Simulation summary

rigid-ion Morse (force field) gives BaO9Sn3Sr2 [No. 123] (uniaxial strain ∥ [110]: +2.4%) a volume of 13.8 Å³ per atom.
BLYP predicts that TaNb5N6 [R32] (at 3 GPa) has a volume of 11.3 Å³ per atom.
DFT-PBEsol predicts that ordered Cd0.5Zn0.5S0.75Se0.25 [No. 156] ((0001) biaxial strain, ε = +3%) has a volume of 23.6 Å³ per atom.
PET-OMAD-S (machine-learned potential) gives ordered Ga0.2Al0.8As [No. 8] a volume of 22.9 Å³ per atom.
DFT-PBE gives ordered NbAs0.25P0.75 [No. 5] a volume of 16.4 Å³ per atom.
DFT (r2SCAN) gives Ba3O9TaTi2 [No. 123] a volume of 13.2 Å³ per atom.
DFT-PBE gives GaO4YZn [No. 160] ((10-10) biaxial strain, ε = -1.6%) a volume of 12.6 Å³ per atom.
DFT-PBE predicts that Ru2CuNi [Pmmm] has a volume of 12.7 Å³ per atom.
BLYP predicts that Cd2Te3Zn [No. 119] (at a pressure of 3 GPa) has a volume of 33.7 Å³ per atom.
LAK gives BiTe [No. 225] a volume of 36.4 Å³ per atom. When it is measured, the volume is 33.85 Å³/atom (diffraction).
DFT-PBE predicts that AlC3CaFe2 [No. 194] has a volume of 11.4 Å³ per atom.
GFN1-xTB (tight binding) predicts that ordered Ge0.9375Si0.0625 [No. 156] ((0001) biaxial strain, ε = -1.2%) has a volume of 23.8 Å³ per atom.